In experiments on Li2CdGeO4 (Pmn21), the volume is 11.65 Å³/atom (diffraction). At the DFT (r2SCAN) level, Li2CdGeO4 in Pmn21 shows a volume of 11.7 Å³ per atom.
According to DFT (r2SCAN), ThSiTe in I4/mmm has a volume of 26.9 Å³ per atom.
According to DFT (r2SCAN), Hf<sub>2</sub>TaC<sub>3</sub> (hafnium tantalum carbide) in Pnma has a volume of 11.9 Å³ per atom.
According to r2SCAN+U, Ca<sub>8</sub>La<sub>8</sub>Co<sub>7</sub>CrNb<sub>8</sub>O<sub>48</sub> in P1 has a volume of 12.4 Å³ per atom.
At the r2SCAN+U level, Cu6Mn9O20 in P-1 shows a volume of 10.4 Å³ per atom.
According to DFT (r2SCAN), Ti32N31 in Pm-3m (no spin) has a volume of 9.6 Å³ per atom.
According to DFT (r2SCAN), IrB<sub>2</sub> (iridium boride) in Pmmn has a volume of 9.5 Å³ per atom.
According to r2SCAN+rVV10, Bi<sub>7</sub>PtSb<sub>24</sub>Se<sub>48</sub> in P1 has a volume of 28.3 Å³ per atom.